- β-As<sub>2</sub>Te<sub>3</sub> (R-3m, rhombohedral), uniaxially strained by -3% along [0001]: DFT-LDA atomic volume 26.6 Å3/atom; vs measured: unstrained As2Te3 (C2/m): volume = 28.25 Å³/atom (diffraction)
- MoNiPt<sub>2</sub> (P4/mmm, tetragonal): r²SCAN density 16.10 g/cm3, mean nearest-neighbour (NN) spacing 2.672 Å, a 2.715 Å, length of lattice vector c 7.623 Å, average nearest-neighbor distance at the 12-coordinate Ni site 2.677 Å
- Cl<sub>6</sub>InLi<sub>2</sub>Na (R3, rhombohedral): r²SCAN lowest ω<sub>opt</sub>(Γ) (< 0 if imaginary) 88.67 cm^-1
- O<sub>12</sub>Sc<sub>5</sub>WY (P1, triclinic), (001) biaxial strain, ε<sub>∥</sub> = +2%, ε<sub>⊥</sub> = 0: HSE calculated min. direct gap 4.758 eV
- hexagonal diamond Si (P6<sub>3</sub>/mmc, hexagonal), (11-20) plane strained biaxially by +2%: HSE calculated E<sub>gap</sub> 0.83 eV; vs measured: unstrained Si (4-layer polytype, P63/mmc): band gap = 1.2 eV (optical transmission)
- TiPdSi (P-6m2): r2SCAN+rVV10 c-axis resistivity–mean free path product 8.464 10⁻¹⁶ Ω m²
- ordered In<sub>0.2</sub>Al<sub>0.8</sub>As<sub>0.4</sub>Sb<sub>0.6</sub> (Cm, monoclinic), uniaxially strained by -1% along [010]: HSE largest In–ligand distance in the first coordination shell 2.792 Å, average strain perpendicular to the loading direction 0.251 %
- Al<sub>2</sub>MgS<sub>2</sub>Se<sub>2</sub> (P2, monoclinic): PET-MAD-S 1.6+D3(BJ) (machine-learned potential) isotropic aggregate V<sub>S</sub> 2.872 km/s, elastic-constant Debye temperature T<sub>D</sub> 334.7 K
- Ga<sub>2</sub>Te<sub>5</sub> (I4/m, tetragonal), uniaxially strained by -2.4% along [001]: AM05 strain-induced change in total energy 3.237 meV per atom, axial stress under uniaxial loading (tensile positive) -1.350 GPa
- Lu1 P2 Ta1 (P6<sub>3</sub>/mmc, No. 194): HSE (remark: without LO-TO splitting) highest phonon wavenumber at q = 0 (without LO–TO splitting) 393 cm^-1
- ordered KAl<sub>0.5</sub>Ga<sub>0.5</sub>Te<sub>2</sub> (I-42m, tetragonal): r2SCAN+D3(BJ)-ATM ΔE<sub>f</sub> -0.90 eV atom⁻¹
- Si<sub>3</sub>W<sub>2</sub>Zn (P4mm, tetragonal): HSE average DOS within approximately ±0.2 eV of the Fermi level 0.476 states/eV per atom
- In5N2P2As (R3m), +2.4% biaxial strain in the (0001) plane: PET-MAD-S 1.6 (machine-learned potential) (remark: without LO-TO splitting) highest phonon wavenumber at q = 0 (without LO–TO splitting) 538 cm^-1
- wurtzite InP (P63mc), +0.75% uniaxial strain along [1-100]: Vashishta (force field) lowest ω<sub>opt</sub>(Γ) (< 0 if imaginary) 75.99 cm^-1
- In<sub>3</sub>Zr (I4/mmm, tetragonal): PET-MAD-S 1.6 (machine-learned potential) (remark: without LO-TO splitting) highest phonon wavenumber at q = 0 (without LO–TO splitting) 185 cm^-1
- Pd<sub>2</sub>Ta (Immm, orthorhombic), uniaxially strained by -2.25% along [001]: r²SCAN largest Ta–ligand distance in the first coordination shell 2.869 Å, average strain perpendicular to the loading direction 0.702 %